Calculated properties

At the r²SCAN level, Ga3AlN4 in Amm2 (+2% uniaxial strain along [010], other dimensions held) shows a calculated Eg of 2.46 eV. When Al0.25Ga0.75N (alloy, amorphous) is measured, the optical gap is 4.1 eV (film, from transmission cutoff near 300 nm, UV-visible transmission).
At the PET-MAD-S 1.6+D3(BJ) (machine-learned potential) level, Ga3AsSb2 in Imm2 shows a cell volume per atom of 26.3 Å^3/atom.
At the GGA-PBEsol level, Sc2LuAlO6 in P-6m2 (-1.5% uniaxial strain along [0001]) shows a cell volume per atom of 11.8 Å^3/atom.
According to WC, MoSSe in P-6m2 has a calculated Eg of 0.66 eV. In experiments on MoSSe (P3m1), the band gap is 1.96 eV (film, 1 layer, 13 K, scanning tunnelling spectroscopy).
According to r²SCAN+SOC, Al₂C₄Ti₃W₃ in P3m1 (remark: doubtful: it includes the strain energy of another functional's geometry) has a ΔEf of -0.47 eV per atom.
According to LDA, In₂SSe in P3̄m1 has an average electron effective mass of 0.08 m0.
At the CHGNet 0.3.0 (machine-learned potential) level, δ-niobium nitride shows a cell volume per atom of 11.0 Å^3/atom. Experimentally, it has a volume of 10.57 Å³/atom (diffraction).
At the r²SCAN level, Sr2ZrRuO6 in I4/m shows a ρ_calc of 5.901 g/cm3, an avg. NN distance rNN of 2.125 angstrom, a cell length a of 5.667 angstrom, a c lattice constant of 8.123 angstrom and a mean Zr-site bond distance (CN = 6) of 2.073 angstrom.
According to TPSS, HfZrO₄ (HZO) in P2₁/m (remark: doubtful: the differences between the cells may be largely numerical noise or rounding) has an average electron effective mass of 0.88 m0.
At the HSE06@PBE level, molybdenum(VI) oxide-II in P2₁/m shows a calculated Eg of 3.34 eV. Experiment gives MoO3 (Pnma) a band gap of 2.8 eV (powder, diffuse reflectance).
According to PET-OMAD-S+D3(BJ) (machine-learned potential), Ba3SrH6N2Se12 in P-6 has a cell volume per atom of 21.3 Å^3/atom.
At the GGA-PBEsol level, Cs₂I₃Rb in I4/mmm (+1.5% [001] uniaxial strain) shows a strain-induced change in total energy of 0.840 meV per atom and an axial stress under uniaxial loading (tensile positive) of 0.334 GPa.